| Crystal | Symmetry | System | Theory | Result | expt. |
|---|---|---|---|---|---|
| cinnabar CdTe | P3121 | (10-10) surface, 9.1 Å film | PBEsol | average nearest-neighbor distance 2.759 angstrom; separation of the film's two opposite outermost atomic planes 8.542 angstrom; minimum atomic pair distance r$_{min}$ 2.704 angstrom | - |
| Se1 Te8(100) | C2 | 3.7 Å thick film | PBEsol | average nearest-neighbor distance 2.733 angstrom; separation of the film's two opposite outermost atomic planes 1.883 angstrom; minimum atomic pair distance r$_{min}$ 2.609 angstrom | - |
| Hf1 Zr1 | P$\bar{6}$m2 | neutral vacancy on the zirconium sublattice, cell size N$_{atoms}$ = 36 | PBE | average displacement of first-nearest-neighbor atoms away from the defect site -0.020 angstrom; maximum host-atom displacement 0.042 angstrom | - |
| Br1 Cl5 Cr2 | - | two-dimensional crystal | PBEsol | max. atomic spin moment m$_{s}$ 2.846 μB | - |
| O4 Si1 Sn1 | P321 | - | r2SCAN | m$_{e}$* 0.53 m0 | - |
| C8 Ge1 Si10 Sn1 | P1 | - | GFN1-xTB (tight binding) | K$_{0}$ 158 GPa | - |
| PtTe2 | - | Bi substituting for Pt in a sheet, 1 in 12 | PBEsol | total spin moment m$_{s}$ of the cell 0.975 μB; max. atomic spin moment m$_{s}$ 0.151 μB | - |
| B1 N1 | P$\bar{6}$m2 | two-dimensional crystal, thickness of 3 layers | PBE0@PBE | theoretical lowest direct bandgap 6.687 eV | B1 N1 (hexagonal (h-B1 N1), P63/mmc): smallest direct gap 6.45 eV (film, doped, 300 K, photocurrent excitation spectroscopy) |